First-principles data

## indium(III) phosphide (InP)
B3LYP results
ΔE_f: -0.39 eV per atom
measured: formation enthalpy -88.7 kJ/mol (298 K)

## P2Se5 (P21/c)
OFR2 results
ΔE_f: -0.01 eV per atom

## K3Ta2AsS11 (Cc)
DFT-PBEsol results
ΔE_f: -0.86 eV per atom

## LiFePO4 (Pnma)
DFT (r2SCAN) results
ΔE_f: -2.19 eV per atom
measured: formation enthalpy -1616 kJ/mol (triphylite, 298 K)

## K2SO4 (Pnma)
revTPSS results
ΔE_f: -1.86 eV per atom
measured: formation enthalpy -1437.8 kJ/mol (arcanite, 298 K)

## Na2Ti2Sb2O (I4/mmm)
DFT (r2SCAN) results
ΔE_f: -1.25 eV per atom

## Ca5(BO3)3F (Cm)
optB86b-vdW results
ΔE_f: -3.17 eV per atom

## MgCr2O4 (Cmcm)
PBE0 results
ΔE_f: -2.45 eV per atom
measured: MgCr2O4 (Fd-3m): formation enthalpy -1778 kJ/mol (298 K, Kubaschewski's thermochemical tables)

## eta-TiNi3 (P63/mmc)
OFR2 results
ΔE_f: -0.50 eV per atom
measured: formation enthalpy -175 kJ/mol (solution calorimetry in liquid Al)

## A15 V3Ge (Pm-3n)
PET-OMat (a learned potential that was trained on PBE), at its own relaxed structure and not DFT's results
ΔE_f: -0.33 eV per atom
measured: formation enthalpy -141.2 kJ/mol (cubic, 298 K)

## cubic silver(I) phosphate
revPBE+D3 results
ΔE_f: -0.96 eV per atom
measured: formation enthalpy -988.31 kJ/mol, or -1.2804 eV/atom

## cesium silver indium chloride double perovskite
DFT (r2SCAN) results
ΔE_f: -1.68 eV per atom

## Y5Sn3 (P63/mcm)
LAK results
ΔE_f: -0.73 eV per atom
measured: formation enthalpy -582.4 kJ/mol, or -0.7545 eV/atom (calorimetry)

## Bi6Cu3S10I (Pnma)
DFT-PBE results
ΔE_f: -0.31 eV per atom

## RbInS2 (C2/c)
optB88-vdW results
ΔE_f: -1.06 eV per atom

## BaSnS2 (P21/c)
DFT (LDA) results
ΔE_f: -1.37 eV per atom

## baryte (barium sulfate)
r²SCAN+D4 results
ΔE_f: -2.50 eV per atom
measured: formation enthalpy -1473.2 kJ/mol (298 K)

## chalcopyrite AgFeSe2 (I-42d)
r²SCAN-L results
ΔE_f: -0.27 eV per atom

## La3CuGeSe7 (P63)
vdW-DF2 results
ΔE_f: -1.46 eV per atom

## zinc-blende AlP (F-43m)
r²SCAN+D4 results
ΔE_f: -0.73 eV per atom
measured: formation enthalpy -167 kJ/mol, or -0.865 eV/atom (zinc blende, 298 K)

## A15 Mo3Ga (Pm-3n)
revTPSS results
ΔE_f: -0.22 eV per atom
measured: formation enthalpy -66.4 kJ/mol, or -0.172 eV/atom (powder, high-temperature direct synthesis calorimetry)

## neodymium tetraboride (NdB4) (P4/mbm)
optB88-vdW results
ΔE_f: -0.59 eV per atom
measured: formation enthalpy -266 kJ/mol, or -0.552 eV per atom (give or take 0.016, at 298 K)

## AgBiP2S6 (P-1)
r²SCAN+D4 results
ΔE_f: -0.36 eV per atom

## rutile chromium dioxide
DFT (r2SCAN) results
ΔE_f: -2.19 eV per atom
measured: formation enthalpy -582.8 kJ/mol (298 K)